With DFT-PBE, we obtain for alpha-LiGaO2(11-20) surface (film 4.3 angstroms in thickness) an ionization potential (IP) of 5.42 eV. With rev-vdW-DF2, we obtain for a two-dimensional (2D) nanosheet of 2H-WS2 (No. 194) (5L) an ionization potential (IP) of 5.36 eV. When WS2 (R3m) is measured, the ionisation energy is 5.74 eV (film, 1 layer).